Computed values

Task: estimate the r2SCAN+rVV10 result for C₂₄H₃₄Cl₂N₄NiO₄P₂S₄ (P1̄, no. 2).
Answer: volume 11 Å³/atom

Q: What does DFT-r2SCAN give for BBaNO (P2₁/c, no. 14)?
A: The volume is 15 Å³/atom.

Q: What does r2SCAN+U give for FeNaO₆Se₂ (Pnma, no. 62)?
A: The volume is 13 Å³/atom.

Q: What does r2SCAN+rVV10 give for NpPuTe6 (Amm2)?
A: The volume is 31 Å³/atom.

Q: What does DFT-r2SCAN give for La₂Pd₃Zn₂ (Cmcm, no. 63)?
A: The volume is 21 Å³/atom.

Task: estimate the r2SCAN+rVV10 result for CrSe₈V₃ (R3̄m, no. 166).
Answer: volume 21 Å³/atom

Q: What does r2SCAN+rVV10 give for Br₄OU (I4/m, no. 87)?
A: The volume is 30 Å³/atom.

Task: estimate the DFT-r2SCAN result for MoRu₂V₃ (P4/mmm, no. 123).
Answer: volume 14 Å³/atom

Q: What does r2SCAN+rVV10 give for BiHgRbTe₃ (Cmcm, no. 63)?
A: The volume is 35 Å³/atom.

Experiment gives C4H4AgN3O2 (Pca21) a volume of 10.76 Å³/atom (294 K, diffraction).
Q: What does r2SCAN+rVV10 give for C₄H₄AgN₃O₂ (Pca2₁, no. 29)?
A: The volume is 10 Å³/atom.

Q: What does r2SCAN+U+rVV10 give for F₂MnSb (R3̄m, no. 166)?
A: The volume is 20 Å³/atom.

Q: What does r2SCAN+U give for U2Pu3O10 (C2/m)?
A: The volume is 13 Å³/atom.

Task: estimate the r2SCAN+rVV10 result for FLa₆NSn₂ (Fm3̄m, no. 225).
Answer: volume 26 Å³/atom

Task: estimate the DFT-r2SCAN result for Al₂Au₄Y₃ (C2/m, no. 12).
Answer: volume 21 Å³/atom

Task: estimate the r2SCAN+rVV10 result for Br₆InK₂Tl (R3, no. 146).
Answer: volume 36 Å³/atom

Q: What does r2SCAN+rVV10 give for As₂K₄Ni (R3̄m, no. 166)?
A: The volume is 34 Å³/atom.

Task: estimate the DFT-r2SCAN result for Li₂Sc₂Se₆Zr (C2/m, no. 12).
Answer: volume 23 Å³/atom

Task: estimate the DFT-r2SCAN result for ScMnFeGe2 (I-4m2).
Answer: volume 16 Å³/atom

Q: What does DFT-r2SCAN give for CeK₂Li₂S₄ (C2/m, no. 12)?
A: The volume is 24 Å³/atom.

Q: What does DFT-r2SCAN give for GaN₂Ti₄Zn (P6̄m2, no. 187)?
A: The volume is 13 Å³/atom.

Q: What does r2SCAN+U give for BaCa₂CoF₈ (P2/m, no. 10)?
A: The volume is 14 Å³/atom.

Task: estimate the DFT-r2SCAN result for Tl2Ba(CO3)2 (R-3m).
Answer: volume 17 Å³/atom

Task: estimate the DFT-r2SCAN result for AlLa₄Pt (P2₁/m, no. 11).
Answer: volume 30 Å³/atom

Q: What does DFT-r2SCAN give for GaNiRhSc (F4̄3m, no. 216)?
A: The volume is 14 Å³/atom.